DFT results

DFT-r2SCAN predicts that cubic AgCdIrH6 (F-43m) has an effective mass of electrons of 0.61 m_e. DFT-r2SCAN gives hexagonal TiMoSi (P-62m) a theoretical density of 6.345 g/cm^3, an average nearest-neighbor distance of 2.556 Å, a lattice parameter a of 6.900 Å, a c-axis lattice parameter of 3.273 Å and an average nearest-neighbor distance at the 12-coordinate Mo site of 2.810 Å. DFT-r2SCAN gives MoPt2-type WPt2 a formation enthalpy of -0.34 eV atom⁻¹. optB88-vdW predicts that trigonal Pd2AuInSn (P3m1) has an electronic density of states near the Fermi level (within about 0.2 eV) of 0.447 states/eV per atom. EV93 gives rhombohedral CdLu2SiO6 (R-3) a mean high-frequency relative permittivity of 4.119, a polarization-averaged long-wavelength refractive index of 2.030 and an optical anisotropy Δn (n_e − n_o) of -0.100. MS-PBEl gives trigonal ZnSnSe (P3m1) an electronic density of states near the Fermi level (within about 0.2 eV) of 0.342 states/eV per atom and a Fermi velocity averaged over the Fermi surface of 8.396 10⁵ m/s. AM05 gives dhcp Pd (P63/mmc) (remark: doubtful) an electronic density of states near the Fermi level (within about 0.2 eV) of 2.161 states/eV per atom. LDA (VWN)+SOC predicts that Mo2RuCu (Cmmm) has an electronic density of states near the Fermi level (within about 0.2 eV) of 0.703 states/eV per atom and a Fermi velocity averaged over the Fermi surface of 4.559 10⁵ m/s. PET-OMat-S (machine-learned potential) gives NiAs-type BaO (+2.4% uniaxial strain along [1-100]) a softest optical mode frequency at q = 0 (negative if unstable) of 76.65 cm-1. vdW-DF2 predicts that tetragonal VF5 (P4/n) (at 3 GPa) has a mean atomic volume of 12.4 Å³/atom. In experiments on VF5 (Pnma) at ambient pressure, the volume is 14.16 Å³/atom (diffraction). SevenNet-0 (machine-learned potential) predicts that CaSnSeTe (Pmm2) has a formation enthalpy of -1.04 eV atom⁻¹. PBEsol on HSE06 bands + spin-orbit coupling predicts that rhombohedral GaS (R-3m) (remark: doubtful) has a direction-averaged μ_e at room temperature of 76.79 cm2/V·s, a μ_e in the basal plane at room temperature of 67.89 cm2/V·s, a μ_n (∥ c, T = 300 K) of 94.59 cm2/V·s, an electron mobility along the stress direction at room temperature of 67.89 cm2/V·s, an average μ_e perpendicular to the stress direction at room temperature of 81.24 cm2/V·s and a μ_h (300 K, directional average) of 67.76 cm2/V·s. Experiment gives GaS (P63/mmc) an electron mobility of 12 cm²/(V s) (Hall mobility) and a hole mobility of 80 cm²/(V s). PET-OMAD-S+D3(BJ) (machine-learned potential) gives trigonal La3LuS6 (P3m1) (remark: doubtful: it relaxed to a cell whose proportions differ from the given one's by over 8%) a softest optical mode frequency at q = 0 (negative if unstable) of 43.78 cm-1. DFT-PBEsol gives hexagonal NaIrS2 (P63/mmc) an effective mass of electrons of 0.35 m_e. LC-ωPBE+SOC predicts that trigonal Cd3SnS2Te2 (P3m1) (at 6 GPa) has a mean atomic volume of 27.5 Å³/atom. HSE06+BSE predicts that monoclinic Sr3Ca2ZnN3Cl3 (Cm) has a lowest direct exciton binding energy of 0.486 eV, a lowest bright exciton energy of 2.639 eV and a n_BSE(589 nm) of 2.446. DFT-HSE06 gives tetragonal ZrWCoSi2 (I-4m2) (-3% biaxial strain in the (110) plane) (remark: doubtful) a softest optical mode frequency at q = 0 (negative if unstable) of 123.5 cm-1. DFT (LDA) predicts that orthorhombic PdNiGeSi (Pmn21) (remark: doubtful: it includes the strain energy of another functional's geometry) has a formation enthalpy of -0.48 eV atom⁻¹. DFT-PBEsol gives Nb2W5 (R-3m) (+0.5% biaxial strain in the (0001) plane) (remark: without LO-TO splitting) a highest-frequency Γ mode without LO–TO splitting of 244 cm-1. r2SCAN+D3(BJ) gives In2SnSe (I-42d) a formation enthalpy of -0.29 eV atom⁻¹. DFT-PBEsol predicts that tetragonal TaIr2In (I4/mmm) has a speed of sound (longitudinal, polycrystalline) of 4.722 km s⁻¹, a transverse elastic wave velocity in the polycrystal of 2.396 km s⁻¹ and a θ_D from the mean sound velocity of 317.4 K. HSEsol predicts that tetragonal ordered GaP0.4Sb0.6 (I-4m2) (on the lattice of Al5P2Sb3) has a theoretical min. direct gap of 0.748 eV. In experiments on GaP0.4Sb0.6 (alloy, zinc blende, F-43m), the band gap is 1.04 eV (film, 300 K, spectroscopic ellipsometry). DFT-PBEsol gives rhombohedral SrNiCuSi (R3m) a formation enthalpy of -0.42 eV atom⁻¹. DFT-PBEsol predicts that tetragonal MgSb2 (I4122) has an effective mass of electrons of 0.17 m_e. DFT-PBEsol predicts that tetragonal B3N2P (I-4m2) (+4.5% uniaxial strain along [100]) has a softest optical mode frequency at q = 0 (negative if unstable) of 338.4 cm-1, a mean κ_lat (T = 300 K) of 121.4 W/m-K, a phonon thermal conductivity perpendicular to the c-axis at room temperature of 140.1 W/m-K and an average κ_L at room temperature (isotopically pure) of 130.8 W/m-K. PBE0 gives trigonal ordered In0.25Al0.75Sb (P3m1) (+3% biaxial strain in the (11-20) plane, other dimensions held) a softest optical mode frequency at q = 0 (negative if unstable) of 38.10 cm-1. BEEF-vdW gives monoclinic SrMoO3 (C2/m) a mean atomic volume of 13.0 Å³/atom. DFT-HSE06 predicts that TiOsTe (F-43m) has a theoretical band-gap energy of 1.25 eV. DFT-PBEsol gives CaZnAsF (P4/nmm) (remark: without LO-TO splitting) a highest-frequency Γ mode without LO–TO splitting of 308 cm-1. rSCAN gives cubic AgSeF6 (Fm-3m) (remark: doubtful: it includes the strain energy of another functional's geometry) a formation enthalpy of -1.56 eV atom⁻¹. DFT-PBEsol predicts that Nb3Pd2 (I4/mmm) (+3% biaxial strain in the (001) plane) has a softest optical mode frequency at q = 0 (negative if unstable) of 73.20 cm-1. HSE06+D3 gives LiO2Cl (Cmcm) (at 2 GPa) a maximum distance from O to its first-shell neighbors of 1.541 Å and a relative volume change of -8.005 %.